DFT results

compound	symmetry	system	functional	volume per atom [Å^3/atom]	observed
Hf1 I1 Se1	P42/mmc	-	rev-vdW-DF2	27.1	-
Co8 Fe1 Hf3	R3m	-	r²SCAN	13.1	-
half-Heusler NbRuSb	F-43m	-	r²SCAN	19.5	-
Ba1 F4 Mn1	Cmc21	-	r2SCAN+U	15.9	volume = 16.13 Å³/atom (296 K, diffraction)
Mg2 Sc3 Tc1	Cmmm	-	r²SCAN	21.2	-
Hf1 Sb1 Ti1	Pnma	-	r²SCAN	20.2	-
Hf1 N1 Ti1 Zn1	Cmcm	-	r²SCAN	13.6	-
Bi2 Mg2 Yb1	P-3m1	-	r2SCAN+rVV10	29.2	volume = 29.57 Å³/atom (173 K, diffraction)
Y3CBi	Cmcm	no spin	rev-vdW-DF2	24.0	-
NaBa2Nb5O15	P4bm	-	r²SCAN	13.7	-
Ga2 O7 Si2	C2/m	-	r²SCAN	10.4	-
Al5 Co2	P63/mmc	-	r²SCAN	13.5	volume = 13.67 Å³/atom (diffraction)
WC-type MoN	P-6m2	-	r²SCAN	10.1	MoN (P63mc): volume = 10.01 Å³/atom (diffraction)
Ba6Mg23	Fm-3m	-	r²SCAN	30.4	-
Br1 Sb1 Sr2	R-3m	-	r2SCAN+rVV10	36.1	-
Cr1 Mn2 O9 Pb2	P-1	-	r2SCAN+U	13.1	volume = 12.99 Å³/atom (diffraction)